Simulation summary

r2SCAN predicts that a (10-11) slab of rhombohedral GeSb2Se2Te2 [No. 166] (d_slab = 3.5 Å) has a work function of 4.87 eV.

MACE-MPA-0 (machine-learned potential) gives hexagonal Mo3WNb2S6Se6 [No. 189] (remark: doubtful: it includes the strain energy of another functional's geometry) a formation energy of -0.81 eV per atom.

PBE+D4 gives a (11-20) slab of rhombohedral KO3Br [No. 160] (d_slab = 8.9 Å) a surface energy of 0.24 J/m².

PET-OMat-S (machine-learned potential) predicts that the point defect V_Ge^0 (next to 4 Ge) in cubic Ge7C [No. 215] (C-rich environment, 32 atoms per supercell) has a formation energy of 1.45 eV.

PBE predicts that a (100) slab of orthorhombic AlGa4As4Sb [No. 44] (d_slab = 8.3 Å) has an electron affinity of 3.98 eV.

PBE gives orthorhombic GaAl2InSb4 [No. 25] an electron effective mass of 0.02 electron masses.

PBEsol predicts that the (100) surface of In2Ga2AlAs5 [Imm2] (4.1 Å film) has a mean distance to the nearest neighbour of 2.449 Å, a distance between the film's outermost nuclei of 3.036 Å and a shortest distance between two atoms of 2.399 Å.

revTPSS predicts that the (11-20) surface of Al5PAs3Sb [R3m] (4.0 Å film) (remark: doubtful: it includes the strain energy of another functional's geometry) has a surface energy of 0.57 J/m².

PBE predicts that a (11-20) slab of trigonal Pb3C2Ge [No. 156] (d_slab = 8.0 Å) (remark: doubtful: the gap is so narrow that the bands may be crossed or inverted) has a theoretical smallest direct gap of 0.163 eV.

PBE predicts that a (11-20) slab of trigonal Al3NiPt [No. 156] (d_slab = 8.3 Å) has a density of states within about 0.2 eV of the Fermi level of 0.348 states/eV per atom.

PET-OMAD-S (machine-learned potential) gives MoW2O9 [P-3m1] a bulk modulus of 227 GPa.

PBEsol gives tetragonal Sn2HfBa3O9 [No. 123] a theoretical widest gap near the Fermi level of 1.581 eV and a theoretical gap between filled and empty levels of 1.581 eV.

LDA gives Al3PAsSb [P3m1] a theoretical widest gap near the Fermi level of 0.454 eV and a theoretical gap between filled and empty levels of 0.454 eV.

r2SCAN predicts that Fe substituting for Zn (site 4 of 4) in MgZn2O3 [P3m1] (25% Fe) (remark: doubtful: the moment doesn't fit the electron count, so bands are partly filled on this k-mesh) has a net spin moment of the cell of 4.181 μB and a largest spin moment on one atom of 3.735 μB.

rSCAN gives Ag3Pb [Fm-3m] a volume of 20.1 Å³ per atom.

PBEsol predicts that orthorhombic cadmium antimonide (CdSb) [No. 61] has a volume of 28.7 Å³ per atom. Experimentally, it has a volume of 28.46 Å³/atom (diffraction).

r2SCAN gives the point defect Cd_Au in tetragonal AuSrSi3 [No. 107] (biaxially strained by +0.75% in the ordered crystal's own (001) plane, 1 out of 9) a density of states within about 0.4 eV of the Fermi level of 0.226 states/eV per atom.

PBE gives δ-titanium hydride a formation energy of -0.51 eV per atom. When it is measured, the formation enthalpy is -144 kJ/mol, or -0.497 eV/atom (cubic, 298 K).

PBE0@PBE gives a (010) slab of M-type yttrium tantalate (d_slab = 16.6 Å) a theoretical smallest direct gap of 6.234 eV. Measurements on bulk YTaO4 (C2/c) find an optical gap of 5.0 eV (single crystal, absorption edge from Tauc plots of polarized transmittance).

PBEsol gives a (010) slab of orthorhombic Al3In2PAs4 [No. 44] (d_slab = 8.2 Å) a theoretical band gap of 0.92 eV.

HSE06@PBE gives HfSnO4 [Cmmm] a theoretical band gap of 4.18 eV.

PBE gives the point defect Au_Cu in NiAs-type CuSn (doped with 6.25% gold) a density of states within about 0.4 eV of the Fermi level of 0.299 states/eV per atom.

WC gives the point defect As_i^0 in trigonal AlGaPAs [No. 156] (36-atom cell, chemical potentials of the pure elements) (remark: doubtful: it includes the strain energy of another functional's geometry) a formation energy of 2.94 eV.

SCAN gives CuPt-ordered In0.5Ga0.5As [No. 160] a theoretical band gap of 0.00 eV. In experiments on In0.5Ga0.5As (alloy), the band gap is 0.8 eV (polycrystal, 100 K, direct, n = 5e16 to 2.5e18 cm-3, photoconductivity).

PBEsol predicts that a (010) slab of orthorhombic ordered ZnS0.5Se0.5 [No. 26] (d_slab = 6.8 Å) has an electron affinity of 3.93 eV.

r2SCAN predicts that rhombohedral InBP2 [No. 160] has a density of states within about 0.4 eV of the Fermi level of 0.058 states/eV per atom.

SevenNet-0 (machine-learned potential) gives C49 hafnium digermanide a volume of 18.2 Å³ per atom. In experiments on it, the volume is 18.03 Å³/atom (diffraction).

PBE+D3 predicts that an isolated sheet of 4H-tin disulfide (1 ML) has an ionization energy of 6.75 eV. Measurements on SnS2 (P-3m1) find an ionisation energy of 6.44 eV (single crystal, 300 K, slight surface contamination, possible band bending, XPS).

WC predicts that the point defect As_Se (next to 1 Mg and 3 Zn) in trigonal ordered Mg0.5Zn0.5Se [No. 156] (1-in-18 replacement) (remark: doubtful) has a net spin moment of the cell of 0.307 μB and a largest spin moment on one atom of 0.049 μB.

GW (G0W0 from PBE) predicts that monoclinic Sb2Se2Te [No. 8] (remark: doubtful: the step to a band edge, which was taken from another method's bands, may not hold here) has a theoretical band gap of 0.28 eV.

rev-vdW-DF2 gives a sheet of Sn2BiSb3Te8 [Pm] (2 layers) (remark: doubtful) a cleavage energy of 0.33 J/m².

PET-OMAD-S (machine-learned potential) gives L12 PtAu3 [Pm-3m] a shear modulus (Hill average) of 27.72 GPa, a Young's modulus (Hill average) of 79.25 GPa, an energy of mixing from Pt and Au in the Fm-3m structure of 30.22 meV/atom, a Poisson's ratio (Hill average) of 0.429, a longitudinal speed of sound in a polycrystal of 3.355 km/s and a transverse speed of sound in a polycrystal of 1.179 km/s.